DFT results

Q: What does HSE06 give for monoclinic Li₂H₂Zn₂C₂SeO₇ [Pm, #6] (middle impurity pair)?
A: The calculated widest gap near the Fermi level is 2.349 eV, the calculated gap between filled and empty levels is 2.349 eV and the interaction energy of the pair (negative for attraction) is 0.150 eV.

Q: What does PBEsol give for substitutional silver on the magnesium site in orthorhombic KMgTlSiTe₄ [I222, #23] (sublattice concentration 1/4)?
A: The substitution energy is 2.2 eV.

Q: What does r²SCAN+SOC give for Ag substituting for Au in L10 AuCu [P4/mmm] (12.5% Ag)?
A: The density of states within about 0.4 eV of the Fermi level is 0.280 states/eV per atom.

Q: What does optB86b-vdW give for hexagonal BaSrAg₈Zn₂ [P-6m2, #187]?
A: The density of states within about 0.4 eV of the Fermi level is 0.400 states/eV per atom.

Q: What does PBEsol give for the (0001) trigonal MnPt₂Ni₉ surface [P-3m1, #164] (d_slab = 6.2 Å)?
A: The calculated band gap is 0.0 eV.

Q: What does PBEsol+DMFT give for tetragonal TiPd₂Zn₃ [P4mm, #99]?
A: The calculated band gap is 0.0 eV.

Task: estimate the r²SCAN+D3(BJ)-ATM result for the (0001) hexagonal hafnium disilicide surface [P6₂22, #180] (d_slab = 11.3 Å) (remark: doubtful).
Answer: density of states within about 0.2 eV of the Fermi level 0.362 states/eV per atom

Q: What does MACE-MPA-0 (machine-learned potential) give for the (001) orthorhombic Hf₂NiC surface [Cmcm, #63] (d_slab = 10.1 Å)?
A: The surface energy is 2.2 J/m2.

Task: estimate the HISS result for the (0001) hexagonal Co₃Ni surface [P6₃/mmc, #194] (d_slab = 7.9 Å) (remark: doubtful: the cells may be in different spin or electronic states, so their differences needn't come from the stated change).
Answer: net magnetic moment 1.7 μB/atom

Q: What does r²SCAN+rVV10 give for the (010) monoclinic Cd₄S₃Te surface [Cm, #8] (d_slab = 8.5 Å)?
A: The calculated band gap is 2.1 eV.

Q: What does Stillinger-Weber (force field) give for orthorhombic Cd₂Hg₃S₃Se₂ [Imm2, #44]?
A: The lowest optical phonon at the zone centre (negative if imaginary) is 43.69 cm⁻¹.

Task: estimate the PBEsol result for Pt substituting for Fe in ZrFeCo4 [F-43m] (1 in 4).
Answer: substitution energy -1.1 eV

Q: What does r²SCAN+rVV10 give for substitutional zinc on the gallium site in tetragonal Ti₂MoGa₂ [P4/mbm, #127] (sublattice concentration 1/12)?
A: The density of states within about 0.4 eV of the Fermi level is 0.703 states/eV per atom.

Task: estimate the r²SCAN0 result for substitutional bismuth on the tantalum site in trirutile Ta₂VO₆ (sublattice concentration 1/8) (remark: not the ground state; doubtful).
Answer: calculated widest gap near the Fermi level 2.211 eV and calculated gap between filled and empty levels 2.211 eV

Q: What does rVV10 give for rhombohedral Ti₂PSe₂ [R-3m, #166]?
A: The lowest optical phonon at the zone centre (negative if imaginary) is 92.24 cm⁻¹.

Task: estimate the r2SCAN result for hexagonal AgSn [P6₃/mmc, #194].
Answer: lattice constant a 4.382 Å, lattice constant c 5.573 Å, density 8.120 g/cm³, mean distance to the nearest neighbour 2.837 Å and mean distance from Ag to its 8 nearest neighbours 2.863 Å

Q: What does HSE06 give for Sn substituting for In in Mg3Pd4In2 [P-3m1] (1 in 8)?
A: The substitution energy is 0.0 eV.

Task: estimate the HISS result for the (10-11) trigonal SrMn₂F₆ surface [P-31m, #162] (d_slab = 14.0 Å).
Answer: net magnetic moment 1.1 μB/atom

Task: estimate the PBEsol result for orthorhombic Au₃TaSe₂S₂ [Cmm2, #35] (remark: doubtful).
Answer: static dielectric constant 9

Task: estimate the MACE-MPA-0 (machine-learned potential) result for orthorhombic Ta₃NbCo₈ [Imm2, #44].
Answer: volume 13 Å³/atom

Q: What does r2SCAN give for the (100) tetragonal Cs₂PdH₄ surface [P4₂/mnm, #136] (d_slab = 15.3 Å)?
A: The calculated smallest direct gap is 3.066 eV.

Task: estimate the r2SCAN result for tetragonal Ca₂In₅Ga [I4/mmm, #139].
Answer: lattice constant a 6.500 Å and lattice constant c 9.392 Å

Q: What does HSE06 give for substitutional zinc on the magnesium site (4-fold site) in trigonal Mg₃Nb₆O₁₁ [P-3m1, #164] (sublattice concentration 1/6)?
A: The substitution energy is 2.5 eV.

Task: estimate the r2SCAN result for the (010) surface of AgTeI [C2/m] (4.2 Å film).
Answer: calculated smallest direct gap 0.521 eV

Task: estimate the r2SCAN result for substitutional gallium on the silver site in hexagonal silver aluminum oxide [P6₃/mmc, #194] (sublattice concentration 1/8).
Answer: lattice constant a 2.873 Å, lattice constant c 12.31 Å, mean distance from the doped site to its 2 nearest neighbours 2.142 Å and change in volume per atom -0.079 %

Task: estimate the r²SCAN+rVV10 result for a 2D sheet of trigonal cobalt(II) fluorosulfate [P-3, #147] (layer number N = 1).
Answer: net magnetic moment 0.3 μB/atom

Q: What does optB86b-vdW+SOC give for the (001) cubic CmAs surface [Fm-3m, #225] (d_slab = 11.6 Å)?
A: The work function is 4.0 eV.

Q: What does r2SCAN give for substitutional bromine on the silicon site in orthorhombic Ca₃SiO [Imma, #74] (sublattice concentration 1/6) (remark: doubtful: the result may have an error that comes from the set-up or the analysis)?
A: The mean distance from the doped site to its 12 nearest neighbours is 3.436 Å.

Q: What does r²SCAN+D3(BJ) give for substitutional vanadium on the aluminum site in zinc-blende aluminium phosphide (sublattice concentration 1/27)?
A: The calculated widest gap near the Fermi level is 1.136 eV and the calculated gap between filled and empty levels is 1.136 eV.
In the lab, undoped AlP (F-43m) shows a band gap of 2.45 eV (300 K, indirect absorption edge).

Q: What does r2SCAN give for substitutional antimony on the cadmium site (site 2 of 2) in tetragonal CaCd₃O₄ [P4/mmm, #123] (Sb doping level: 16.7%)?
A: The lattice constant a is 3.442 Å, the lattice constant c is 9.434 Å, the mean distance from the doped site to its 6 nearest neighbours is 2.381 Å and the change in volume per atom is 4.752 %.

Q: What does PET-OMAD-S (machine-learned potential) give for orthorhombic CdSiAsP [I2₁2₁2₁, #24]?
A: The volume is 22 Å³/atom.

Task: estimate the rev-vdW-DF2 result for a neutral selenium-site vacancy (site 2 of 2) in monoclinic Cd₂ZnS₂Se [Cm, #8] (24-atom cell, chemical potentials of the pure elements) (remark: doubtful: it includes the strain energy of another functional's geometry).
Answer: formation energy 2.0 eV